CsRb₃TeSe [I2₁2₁2₁] by SevenNet-0 (machine-learned potential) -> bulk modulus 12 GPa
CaCdYZn [P4mm] by PET-OMat-S (machine-learned potential) -> bulk modulus 42 GPa
open-framework Si (Si24) [Cmcm] by r2SCAN -> bulk modulus 85 GPa; vs experiment: bulk modulus = 91 GPa (powder, synchrotron X-ray diffraction in a diamond anvil cell)
Rb₃K₃Te₂SSe₃ [R3] by PET-OMat-S (machine-learned potential) -> bulk modulus 13 GPa
InGaS₃ [P6₃/mmc] by vdW-DF3-opt2 -> bulk modulus 75 GPa
GdSnO [C2/m] by SevenNet-l3i5 (machine-learned potential) -> bulk modulus 73 GPa
PtRh₂Cu [Cmmm] by PET-MAD-S 1.6 (machine-learned potential) -> bulk modulus 222 GPa
PbCdSSe [C2/m] by PBEsol -> bulk modulus 64 GPa
K₂Ba₂AsP [P4̄m2] by PET-OMat-S (machine-learned potential) -> bulk modulus 23 GPa
CuCNSe [P63mc] by PBEsol -> bulk modulus 48 GPa
HfPd₅Zn [P4/mmm] by HSE06 -> bulk modulus 146 GPa
Zn₅S₃Te₂ [R3m] by PBEsol -> bulk modulus 63 GPa
BiSbSSe₂ [P3m1] by rVV10 -> bulk modulus 36 GPa
Rh₃NiAl₄ [P4/mmm] by PBEsol -> bulk modulus 202 GPa
CsRb₂Na₃Bi₂ [R3̄m] by PBEsol -> bulk modulus 10 GPa
Mg₂LiInSe₄ [Cm] by PET-MAD-S 1.6 (machine-learned potential) -> bulk modulus 40 GPa
Sr₃CaZn₂N₃Cl₃ [Cm] by PBEsol -> bulk modulus 50 GPa
SrCdSSe [R3m] by PBEsol -> bulk modulus 60 GPa
Hg₃SSeTe [P3m1] by Stillinger-Weber (force field) -> bulk modulus 51 GPa
Au₃Sn [Pmmn] by HSE06 -> bulk modulus 107 GPa
Mn₂AlSi [P4/mmm] by PBEsol -> bulk modulus 197 GPa
Hf₂TiSe₆ [R3̄] by rVV10 -> bulk modulus 36 GPa
HfNb5Au2 [P-4m2] by PBEsol -> bulk modulus 189 GPa
In₄PSb₃ [R3m] by PET-OMAD-S (machine-learned potential) -> bulk modulus 45 GPa